DFT results

According to PET-OMat-S (machine-learned potential), CoMnSr2O6 (space group P4/mmm, tetragonal) has a Voigt–Reuss–Hill shear modulus of 69.00 GPa, a Young's modulus (Voigt–Reuss–Hill average) of 174.2 GPa, an elastic stiffness coefficient c11 of 191.0 GPa, an elastic stiffness coefficient c12 of 89.15 GPa, an elastic stiffness coefficient c13 of 90.72 GPa and an elastic stiffness coefficient c33 of 175.2 GPa.
According to GGA-PBEsol, ZrSi3C2Ge2 (space group P3m1, trigonal) has a formation energy from the elements of 0.04 eV/atom.
According to LDA, zincblende aluminum monophosphide (remark: without LO-TO splitting) has an ω_max(Γ) of 444 cm^-1. Experimentally, AlP (F-43m) has a zone-centre TO phonon of 439.4 cm⁻¹ (zincblende, single crystal).
At the PET-OMat-S (machine-learned potential) level, yttrium orthoniobate (space group I4_1md, tetragonal) (remark: without LO-TO splitting) shows an ω_max(Γ) of 774 cm^-1. When YNbO4 (M fergusonite (monoclinic), C2/c) is measured, the highest zone-centre phonon is 832 cm⁻¹ (Raman-active modes only, Raman spectroscopy).
According to PET-OMAD-S (machine-learned potential), InScN2 (space group I-42d) has a formation energy from the elements of -0.87 eV/atom.
At the GGA-PBE level, ordered HfSi0.5Ge0.5 (space group Pmmm, orthorhombic) (on the lattice of Ti2SiGe) shows a ⟨dNN⟩ of 2.637 Å and an avg. NN distance at the Hf site (12 neighbors) of 2.812 Å.
At the PW91 level, Ga4N2PAs (space group P3m1, trigonal) (+2.25% uniaxial strain along [0001], other dimensions held) shows an average DOS within approximately ±0.2 eV of the Fermi level of 0.087 states/eV per atom.
According to GGA-PBE, R8 germanium (space group R-3, rhombohedral) (+2.4% biaxial strain in the (0001) plane, other dimensions held) has a strain energy Es of 10.54 meV atom⁻¹ and a mean in-plane normal stress in the tension-positive convention of 3.071 GPa.
According to GGA-PBE, TiBaTe2H2 (space group Pmm2, orthorhombic) (+2.25% biaxial strain in the (100) plane) has an a of 3.805 Å, a lattice parameter b of 4.295 Å, a cell parameter along the c axis of 7.756 Å, a crystal density of 5.795 g/cm^3, a ⟨dNN⟩ of 2.374 Å and a shortest H nearest-neighbour distance of 1.814 Å.
According to MACE-MPA-0 (machine-learned potential), ordered BTa0.5Nb0.5O4 (space group I-4m2, tetragonal) (+1% uniaxial strain along [110]) has a strain energy Es of 0.593 meV atom⁻¹ and a stress along the uniaxial loading direction (positive for tension) of 2.080 GPa.
According to GGA-PBEsol, rocksalt stannous sulfide (space group Fm-3m, cubic) (+2% biaxial strain in the (001) plane) has a strain energy Es of 8.457 meV atom⁻¹ and a mean in-plane normal stress in the tension-positive convention of 2.962 GPa.
According to LDA, manganese monotelluride (space group P6_3/mmc, hexagonal) has a cell volume per atom of 21.5 A^3/atom. Experimentally, it has a volume of 25.08 Å³/atom (diffraction).
According to GGA-PBEsol, ordered Sn0.75Ge0.25O (space group Cm, monoclinic) has a harmonic average of the effective mass of holes over crystal directions of 1.144 mₑ.
According to PET-OMAD-S (machine-learned potential), AlGa2As3 (space group Imm2, orthorhombic) has a cell volume per atom of 22.8 A^3/atom.
At the GGA-PBEsol level, Ta4CN (space group P31m, trigonal) (+1% biaxial strain in the (0001) plane, other dimensions held) shows a ⟨dNN⟩ of 2.165 Å, a shortest N nearest-neighbour distance of 2.157 Å and a longest center-to-vertex distance in the N coordination polyhedron of 2.180 Å.
According to GFN1-xTB (tight binding), HfTi5N6 (space group C2/m) (+0.8% uniaxial strain along [100]) has a strain energy Es of 0.624 meV atom⁻¹ and a stress along the uniaxial loading direction (positive for tension) of 2.195 GPa.